Simulation summary

We ran HSE06 on zinc-blende CdS (F-43m, #216) (uniaxial strain ε = +1% along [111]) and found that its theoretical band gap E<sub>g</sub> is 1.7 eV. In the lab, unstrained CdS (cubic, F-43m) shows a band gap of 2.41 eV.

We ran PBE+D3(BJ) on trigonal Ga<sub>2</sub>SeS (P3m1, #156) (uniaxial strain ε = +1% along [1-100]) and found that its unit-cell parameter a is 3.719 Å, its lattice parameter c is 31.24 Å, its volumetric mass density is 4.474 g/cm³, its mean NN distance is 2.419 Å, its minimum first-shell coordination distance d<sub>min</sub> of Se is 2.460 Å and its maximum first-shell Se–neighbour separation r<sub>max</sub> is 2.467 Å.

When rutile SnO<sub>2</sub> is calculated with optB86b-vdW (remark: doubtful: it includes the strain energy of another functional's geometry), the ΔE<sub>f</sub> is -1.9 eV/atom. Experiment gives it a formation enthalpy of -138.8 kcal/mol (rutile).

We ran PBEsol on B2 AuZn and found that its bulk modulus is 143 GPa. Experimentally, it has a bulk modulus of 131.5 GPa (single crystal, from measured elastic constants).

When rhombohedral Mg<sub>5</sub>S<sub>3</sub>Se<sub>2</sub> (R3m, #160) is calculated with PBEsol, the m<sub>e</sub>* is 0.23 m_0.

We ran MACE-MPA-0 (machine-learned potential) on rhombohedral In<sub>5</sub>NP<sub>4</sub> (R3m, #160) and found that its bulk modulus is 71 GPa.

When cubic Laves phase LuAl<sub>2</sub> (Fd-3m, #227) (ε<sub>biax</sub> = +0.75% in the (001) plane) is calculated with PBE, the theoretical band gap E<sub>g</sub> is 0.0 eV. In experiments on unstrained LuAl2 (C15 (Cu2Mg type), Fd-3m), the band gap is 0 eV (a metal, no gap).

We ran PET-OMat-S (machine-learned potential) on PtNiGeSi (Pm) and found that its average volume per atom is 14 A^3/atom.